Within r²SCAN, cubic Cu₂ScZn (space group Fm-3m, cubic) is found to have a DOS near EF (about ±0.2 eV) of 0.575 states/eV per atom, a ⟨vF⟩ of 5.282 10⁵ m/s, a VRH shear modulus G of 34.08 GPa, a VRH Young's modulus of 92.75 GPa, a single-crystal elastic constant C11 of 138.7 GPa and a single-crystal elastic constant C12 of 97.10 GPa. monoclinic ordered W₀.₅Mo₀.₅Se₀.₇₅Te₁.₂₅ (space group Cm, monoclinic) (pressurized to 4 GPa) was studied in rev-vdW-DF2, where its mh* (harmonic average over directions) equals 1.261 m0. Within SCAN, trigonal BaMnO₆Os (space group P312, trigonal) (-4.5% (0001) biaxial strain) is found to have a magnetization M of 0.56 μB/atom. Within GGA-PBEsol, orthorhombic Br₂Cl₂Li₂Mg (space group Cmmm, orthorhombic) (remark: without LO-TO splitting) is found to have a highest Γ-point phonon frequency of 370 cm^-1. As measured, unstrained NO2SrTa (I4/mcm) has an optical gap of 2.1 eV (powder, diffuse reflectance onset). orthorhombic NO₂SrTa (space group Ima2, orthorhombic) ((001) in-plane biaxial strain of -4.5%, no out-of-plane cell relaxation) was studied in vdW-DF2, where its computed Eg (direct) equals 1.151 eV. K2MoOCl5 (space group I4mm) (-2% uniaxial strain along [100]) was studied in SevenNet-l3i5+D3(BJ) (machine-learned potential), where its energy difference ΔE with respect to the unstrained lattice equals 0.722 meV atom⁻¹ and its σ_uniaxial (tensile > 0) equals -0.464 GPa. Within LAK, SiSe2 (space group Ibam) (at 4 GPa) is found to have a lowest photon energy hν with α ≥ 10 μm⁻¹ of 3.515 eV, a reflectance R at λ = 589 nm of 20.36 %, a n(589 nm) of 2.645, an optical extinction coefficient at a wavelength of 589 nm of 0.000, a n(193 nm) of 3.057 and an optical extinction coefficient at a wavelength of 193 nm of 1.740. trigonal ordered Mg₀.₃₇₅Hg₀.₁₂₅Zn₀.₅Se (space group P3m1, trigonal) (-2% (0001) biaxial strain) was studied in GGA-PBEsol, where its atomic volume equals 24.0 Å³/atom. orthorhombic TaV₄Zr (space group I2₁2₁2₁, orthorhombic) was studied in PET-OMAD-S (machine-learned potential), where its atomic volume equals 15.3 Å³/atom. trigonal arsenic monosulfide (space group P-3m1, trigonal) was studied in r²SCAN, where its computed Eg (direct) equals 0.220 eV. tetragonal Pb₂S₂SnTe (space group I4/mmm, tetragonal) was studied in rMS-RPBEl, where its ΔHf equals -0.32 eV/atom. Within WC, AuBiAs (space group P213) is found to have an atomic volume of 24.1 Å³/atom. As measured, NbSe2 (P63/mmc) has a band gap of 0 eV (a metal, no gap). Within vdW-DF3-opt2, cubic niobium diselenide (space group Pa-3, cubic) is found to have a computed bandgap of 0.00 eV. Ba3Ga3Si2SbO14 (space group P321) was studied in HSE, where its computed bandgap equals 5.38 eV. Within SevenNet-0 (machine-learned potential), tetragonal AgEuFTe (space group P4/nmm, tetragonal) (remark: without LO-TO splitting) is found to have a highest Γ-point phonon frequency of 241 cm^-1. monoclinic CrPt₅ (space group Pm, monoclinic) was studied in GGA-PBEsol, where its a equals 2.737 angstrom, its length of lattice vector b equals 4.555 angstrom, its lattice constant c equals 7.199 angstrom, its crystal density equals 19.36 g cm⁻³, its average nearest-neighbor distance equals 2.673 angstrom and its β (conventional cell) equals 100.9 degrees. Within HSE, cubic Ba₂IrO₆Zn (space group Fm-3m, cubic) is found to have a maximum spin magnetic moment on a single atom of 1.619 Bohr magnetons. When unstrained In2Si2O7 (C2/m) is measured, the volume is 11.89 Å³/atom (300 K, diffraction). thortveitite-type indium disilicate (-1.5% (010) biaxial strain) was studied in HSE, where its atomic volume equals 11.8 Å³/atom. Measurements on unstrained Ti3Al (P63/mmc) find a volume of 16.72 Å³/atom (300 K, diffraction). alpha2-trititanium aluminide (-1% (11-20) biaxial strain) was studied in HSE, where its atomic volume equals 16.3 Å³/atom. monoclinic In₃S₄ (space group C2/m, monoclinic) was studied in r²SCAN, where its DOS near EF (about ±0.2 eV) equals 0.179 states/eV per atom. Experimentally, Si4Zr5 (P41212) has a formation enthalpy of -195.3 kcal/mol, or -0.941 eV/atom (298 K). rhombohedral Si₄Zr₅ (space group R-3m, rhombohedral) was studied in GGA-PBEsol, where its ΔHf equals -0.63 eV/atom. Within DFT-LDA, TaS2 (space group R-3m) (-1% uniaxial strain along [11-20]) is found to have a DOS near EF (about ±0.2 eV) of 0.465 states/eV per atom, a ⟨vF⟩ of 5.542 10⁵ m/s, an energy difference ΔE with respect to the unstrained lattice of 1.099 meV atom⁻¹ and a σ_uniaxial (tensile > 0) of -1.781 GPa. Experiment gives BaSi2 (orthorhombic, Pnma) a highest zone-centre phonon of 486 cm⁻¹ (film, Raman microscopy). Within WC, cubic barium disilicide (space group P4₃32, cubic) (remark: without LO-TO splitting) is found to have a highest Γ-point phonon frequency of 374 cm^-1. Within r²SCAN-L, tetragonal ordered ScHf₂.₅Zr₀.₅N₄ (space group I4/mmm, tetragonal) is found to have a DOS near EF (about ±0.4 eV) of 0.288 states/eV per atom.